formula  symmetry  case  theory  result  lab value
In$_6$SbAs$_5$  P3m1  -  MACE-MPA-0 (machine-learned potential)  G$_{VRH}$ 18.94 GPa; isotropic Young's modulus in the Voigt–Reuss–Hill (VRH) scheme 50.32 GPa; elastic modulus C$_{11}$ 80.05 GPa; elastic modulus C$_{12}$ 35.54 GPa; elastic modulus C$_{13}$ 30.48 GPa; elastic modulus C$_{33}$ 86.31 GPa  -
WTaIr$_2$Co$_4$  Amm2  -  PET-OMat-S (machine-learned potential)  G$_{VRH}$ 143.4 GPa; isotropic Young's modulus in the Voigt–Reuss–Hill (VRH) scheme 365.2 GPa; Poisson's ratio ν$_H$ in the Hill approximation 0.273; longitudinal sound speed in the polycrystalline material 5.401 km/s; polycrystalline shear wave velocity 3.019 km/s; θ$_D$ from the mean sound velocity 425.6 K  -
CoVO4  Cmmm  -  MACE-MPA-0 (machine-learned potential)  G$_{VRH}$ 62.61 GPa; isotropic Young's modulus in the Voigt–Reuss–Hill (VRH) scheme 157.9 GPa  -
In$_2$GaAs$_3$  P3m1  keeping the In$_2$GaP$_3$ lattice  PBEsol  G$_{VRH}$ 29.03 GPa; isotropic Young's modulus in the Voigt–Reuss–Hill (VRH) scheme 79.02 GPa; elastic modulus C$_{11}$ 138.8 GPa; elastic modulus C$_{12}$ 72.59 GPa; elastic modulus C$_{13}$ 68.73 GPa; elastic modulus C$_{33}$ 156.6 GPa  -
YScN$_2$  P4/mmm  -  MACE-MPA-0 (machine-learned potential)  G$_{VRH}$ 142.6 GPa; isotropic Young's modulus in the Voigt–Reuss–Hill (VRH) scheme 339.8 GPa; elastic modulus C$_{11}$ 374.9 GPa; elastic modulus C$_{12}$ 79.05 GPa; elastic modulus C$_{13}$ 94.10 GPa; elastic modulus C$_{33}$ 368.5 GPa  -
Ba$_3$Ga$_3$Si$_2$VO$_{14}$  P321  -  SevenNet-0 (machine-learned potential)  G$_{VRH}$ 40.84 GPa; isotropic Young's modulus in the Voigt–Reuss–Hill (VRH) scheme 106.9 GPa; elastic modulus C$_{11}$ 138.6 GPa; elastic modulus C$_{12}$ 66.62 GPa; elastic modulus C$_{13}$ 68.65 GPa; elastic modulus C$_{33}$ 152.1 GPa  -
Ni$_2$CuSn  Pmm2  -  MACE-MPA-0 (machine-learned potential)  G$_{VRH}$ 49.03 GPa; isotropic Young's modulus in the Voigt–Reuss–Hill (VRH) scheme 131.9 GPa; Poisson's ratio ν$_H$ in the Hill approximation 0.345; longitudinal sound speed in the polycrystalline material 4.714 km/s; polycrystalline shear wave velocity 2.292 km/s; θ$_D$ from the mean sound velocity 323.4 K  -
ordered CdSe$_{0.8}$Te$_{0.2}$  Imm2  -  PET-OMAD-S (machine-learned potential)  G$_{VRH}$ 14.45 GPa; isotropic Young's modulus in the Voigt–Reuss–Hill (VRH) scheme 39.44 GPa; Poisson's ratio ν$_H$ in the Hill approximation 0.364; longitudinal sound speed in the polycrystalline material 3.446 km/s; polycrystalline shear wave velocity 1.592 km/s; θ$_D$ from the mean sound velocity 173.2 K  -
SnP$_2$  Pa$\bar{3}$  -  MACE-MPA-0 (machine-learned potential)  G$_{VRH}$ 35.85 GPa; isotropic Young's modulus in the Voigt–Reuss–Hill (VRH) scheme 88.97 GPa; elastic modulus C$_{11}$ 112.9 GPa; elastic modulus C$_{12}$ 29.36 GPa; elastic modulus C$_{44}$ 32.37 GPa; Poisson's ratio ν$_H$ in the Hill approximation 0.241  -
Se  P3$_1$21  -  PBE+D3  G$_{VRH}$ 13.82 GPa; isotropic Young's modulus in the Voigt–Reuss–Hill (VRH) scheme 33.54 GPa; elastic modulus C$_{11}$ 23.25 GPa; elastic modulus C$_{12}$ 6.46 GPa; elastic modulus C$_{13}$ 18.14 GPa  shear modulus = 9 GPa, Young's modulus = 23.4 GPa (hexagonal, isotropic average of single-crystal elastic constants, ultrasonics), C11 = 18.7 GPa (hexagonal, single crystal, 300 K), C12 = 6.6 GPa (single crystal), C13 = 25.2 GPa (trigonal, single crystal, 298 K)
La$_2$GeBr$_2$  R$\bar{3}$m  -  r2SCAN+D3(BJ)  G$_{VRH}$ 14.92 GPa; isotropic Young's modulus in the Voigt–Reuss–Hill (VRH) scheme 37.26 GPa; elastic modulus C$_{11}$ 71.31 GPa; elastic modulus C$_{12}$ 20.24 GPa; elastic modulus C$_{13}$ 11.87 GPa  -
InGaPSb  Pmm2  -  PET-OMat-S (machine-learned potential)  G$_{VRH}$ 27.28 GPa; isotropic Young's modulus in the Voigt–Reuss–Hill (VRH) scheme 69.20 GPa  -